With r2SCAN-L, we obtain for Cs₂TeCl₄I₂ (space group I4/m) an atomic volume of 37 Å³/atom.
With PBEsol+D3(BJ), we obtain for MgGa₂Se₂STe (space group P1) (remark: doubtful: it includes the strain energy of another functional's geometry) a heat of formation of -0.7 eV per atom.
Calculations on Sr₂CoAuP (space group P4/mmm) with PET-OMat-S (machine-learned potential) yield a lowest zone-center optical phonon frequency (negative if imaginary) of -43.98 cm⁻¹.
With r²SCAN, we obtain for BSiPN₄ (space group R3) ((101̄0) in-plane biaxial strain of +3%) a static relative permittivity of 6.
With optB86b-vdW, we obtain for Zr2ZnGe (space group P4/mmm) (remark: doubtful: it includes the strain energy of another functional's geometry) a heat of formation of -0.4 eV per atom.
With HSE12s, we obtain for Cu3TaS2Te2 (space group Cmm2) a computed min. direct gap of 2.413 eV.
Calculations on carbon dioxide-I (under 2 GPa) with rVV10 yield a lowest zone-center optical phonon frequency (negative if imaginary) of 92.66 cm⁻¹.
With HSE, we obtain for Be5CdTe6 (space group P31m) a computed VBM–CBM gap of 2.8 eV.
Calculations on ScRuNiSn (space group F4̄3m) with r²SCAN yield an atomic volume of 16 Å³/atom.
Calculations on ordered CaSe₀.₂₅Te₀.₇₅ (space group Cmmm) (+3% strain applied along the [010] axis) with SevenNet-l3i5 (machine-learned potential) yield a ΔE vs. the undeformed cell of 5.228 meV/atom and a σ_uniaxial (tensile > 0) of 1.702 GPa.
With LDA, we obtain for CdBe₇S₅Se₃ (space group P3m1) (+1.5% (0001) biaxial strain, out-of-plane dimension fixed) a computed min. direct gap of 1.976 eV.
Calculations on IrAu₂ (space group I4/mmm) with optB88-vdW yield an atomic volume of 17 Å³/atom.
With SCAN, we obtain for FrPtH2 (space group Cmcm) a density of states N(E) averaged over approximately EF ± 0.4 eV of 0.129 states/eV per atom.
Calculations on HfSe (space group P6̄m2) with r2SCAN+rVV10 yield a density of states N(E) averaged over approximately EF ± 0.2 eV of 0.067 states/eV per atom.
Calculations on ordered Sn₀.₆₂₅Ge₀.₃₇₅ (space group P1) with GGA-PBEsol yield a lowest zone-center optical phonon frequency (negative if imaginary) of 24.56 cm⁻¹.
With GGA-PBEsol, we obtain for Ba₃Ti₂O₇ (space group I4/mmm) a heat of formation of -3.2 eV per atom.
With MS2, we obtain for PbGe₆Si (space group P3m1) an atomic volume of 24 Å³/atom.
Calculations on Zr₅VC₆ (space group P3̄m1) with r2SCAN+rVV10 yield a computed VBM–CBM gap of 0.0 eV.
Calculations on Mg₂ZnCd₃Se₂Te₄ (space group C2) with GGA-PBEsol (remark: doubtful) yield a mean clamped-ion dielectric constant of 7.394 and a direction-averaged n(0) of 2.719.
Calculations on TiNiGa (space group P-62m) (-1% biaxial strain in the (10-10) plane) with r2SCAN+SOC yield an atomic volume of 13 Å³/atom. Measurements on unstrained TiNiGa (P-62m) find a volume of 14.08 Å³/atom (diffraction).
With GGA-PBEsol, we obtain for Nb₂FePtSn₂ (space group I4̄2d) (remark: without LO-TO splitting) a highest phonon wavenumber at q = 0 (without LO–TO splitting) of 275 cm⁻¹.
With r²SCAN, we obtain for NaLiSrSiO4 (space group I-4) (-1% biaxial strain in the (001) plane) (remark: without LO-TO splitting) a highest phonon wavenumber at q = 0 (without LO–TO splitting) of 883 cm⁻¹.
With HSE, we obtain for TiIrRhPt (space group Pmmm) (-1.5% strain applied along the [100] axis) an atomic volume of 14 Å³/atom.
Calculations on TaW₂Mo₅ (space group I4/mmm) with GGA-PBEsol (remark: without LO-TO splitting) yield a highest phonon wavenumber at q = 0 (without LO–TO splitting) of 257 cm⁻¹.